{"formula": "Ga1 Nb3", "sg": "Pm-3m, cubic", "measured": "Ga1 Nb3 (Pm-3n): volume = 17.21 Å³/atom (diffraction)", "xc": "DFT-PBE", "volume per atom [A^3/atom]": 17.5}
{"formula": "Ag1 Li1 Te1", "sg": "P4/nmm, tetragonal", "xc": "PBE+SOC", "volume per atom [A^3/atom]": 21.3}
{"formula": "Ba1 Ca1 O6 Sn2", "sg": "P4/mmm, tetragonal", "xc": "DFT-PBE", "volume per atom [A^3/atom]": 14.4}
{"formula": "Al4 N5 Y1", "sg": "C2/m, monoclinic", "xc": "r2SCAN+D3(BJ)", "volume per atom [A^3/atom]": 9.7}
{"formula": "O6 Pb1 Sr1 Ti1 Zr1", "sg": "Pmm2, orthorhombic", "case": "+3% uniaxial strain along [001]", "xc": "PET-MAD-S 1.6 (machine-learned potential)", "volume per atom [A^3/atom]": 13.7}
{"formula": "TbCoNiP3", "sg": "I4/mmm", "xc": "DFT-PBE", "volume per atom [A^3/atom]": 14.4}
{"formula": "Cd2 Ge1 O6 Ti1", "sg": "R3, rhombohedral", "case": "+2% biaxial strain in the (0001) plane", "xc": "AM05", "volume per atom [A^3/atom]": 12.0}
{"formula": "Ca3 Cd8", "sg": "Im-3m, cubic", "xc": "DFT-r2SCAN", "volume per atom [A^3/atom]": 25.4}
{"formula": "cubic perovskite calcium tin oxide", "measured": "volume = 12.28 Å³/atom (diffraction)", "xc": "optB88-vdW", "volume per atom [A^3/atom]": 13.5}
{"formula": "Ga1 In3 N4", "sg": "P3m1, trigonal", "xc": "DFT-PBEsol", "volume per atom [A^3/atom]": 14.5}
{"formula": "Au1 Cu1 O2", "sg": "R-3m, rhombohedral", "case": "at 6 GPa", "xc": "SevenNet-0 (machine-learned potential)", "volume per atom [A^3/atom]": 11.6}
{"formula": "Cd4S2SeTe", "sg": "P3m1", "xc": "DFT-PBE", "volume per atom [A^3/atom]": 29.4}
{"formula": "B2 IrAl", "case": "at 2 GPa", "xc": "vdW-DF-C09", "volume per atom [A^3/atom]": 13.4}
{"formula": "Al2 As6 Ga3 In1", "sg": "P31m, trigonal", "case": "+1.6% biaxial strain in the (0001) plane", "xc": "GFN1-xTB (tight binding)", "volume per atom [A^3/atom]": 23.8}
{"formula": "Ti2PdNiSi4", "sg": "Pm", "case": "+1.2% uniaxial strain along [001]", "xc": "DFT-PBEsol", "volume per atom [A^3/atom]": 13.9}
{"formula": "Ge1 Hf1 O8 Si2", "sg": "Pmmm, orthorhombic", "case": "+3.6% uniaxial strain along [100]", "xc": "DFT-PBE", "volume per atom [A^3/atom]": 9.9}
{"formula": "Ga1 O3 Sc1", "sg": "R-3, rhombohedral", "case": "+0.75% uniaxial strain along [11-20]", "xc": "DFT-PBEsol", "volume per atom [A^3/atom]": 10.7}
{"formula": "rock-salt rubidium chloride", "sg": "Fm-3m, cubic", "case": "+1.5% biaxial strain in the (001) plane", "measured": "unstrained RbCl (Fm-3m): volume = 35.60 Å³/atom (diffraction)", "xc": "PET-MAD-S 1.6 (machine-learned potential)", "volume per atom [A^3/atom]": 37.1}
{"formula": "Y4Ni9Ge5", "sg": "R-3m", "xc": "DFT-PBE", "volume per atom [A^3/atom]": 15.3}
{"formula": "Ge1 Ru5 Si2", "sg": "P2/m, monoclinic", "xc": "MACE-MPA-0 (machine-learned potential)", "volume per atom [A^3/atom]": 13.4}
{"formula": "C3 Nb2 Ta1", "sg": "I4/mmm, tetragonal", "xc": "SevenNet-l3i5 (machine-learned potential)", "volume per atom [A^3/atom]": 11.4}
{"formula": "Al1 Ga1 O6 Sc2", "sg": "P-6m2, hexagonal", "case": "+1.5% biaxial strain in the (10-10) plane", "xc": "MACE-MPA-0 (machine-learned potential)", "volume per atom [A^3/atom]": 11.2}
{"formula": "ZrTaNbVC4", "sg": "R3m", "case": "+2% biaxial strain in the (0001) plane", "xc": "PET-OMat-S (machine-learned potential)", "volume per atom [A^3/atom]": 11.4}
{"formula": "enargite-type copper selenophosphate", "case": "-1% biaxial strain in the (100) plane", "measured": "unstrained Cu3PSe4 (Pmn21): volume = 20.39 Å³/atom (diffraction)", "xc": "DFT-PBEsol", "volume per atom [A^3/atom]": 19.8}
{"formula": "InGaPAs", "sg": "P3m1", "case": "-1% uniaxial strain along [0001]", "xc": "DFT-PBE", "volume per atom [A^3/atom]": 24.9}
{"formula": "Fe1 O7 Sr3 W1", "sg": "I4mm, tetragonal", "xc": "DFT-PBE", "volume per atom [A^3/atom]": 13.9}
{"formula": "B2 cobalt aluminide", "sg": "Pm-3m, cubic", "xc": "DFT-PBE", "volume per atom [A^3/atom]": 11.7}
{"formula": "Bi1 Cd1 Sb1 Sn1", "sg": "R3m, rhombohedral", "xc": "DFT-PBE", "volume per atom [A^3/atom]": 37.5}
{"formula": "Al2 In1 N6 Sc3", "sg": "P3m1, trigonal", "case": "at 4 GPa", "xc": "PET-OMAD-S (machine-learned potential)", "volume per atom [A^3/atom]": 10.2}
{"formula": "Cd1 Te3 Zn2", "sg": "P3m1, trigonal", "case": "+2% uniaxial strain along [1-100]", "xc": "DFT (LDA)", "volume per atom [A^3/atom]": 29.7}
{"formula": "C3 Ge1 Sn1 V3", "sg": "Pmm2, orthorhombic", "case": "at 2 GPa", "xc": "DFT-PBEsol", "volume per atom [A^3/atom]": 14.1}
{"formula": "Co2 Ni3 Tb1", "sg": "Cmmm, orthorhombic", "case": "-2% biaxial strain in the (100) plane", "xc": "DFT-PBEsol", "volume per atom [A^3/atom]": 12.7}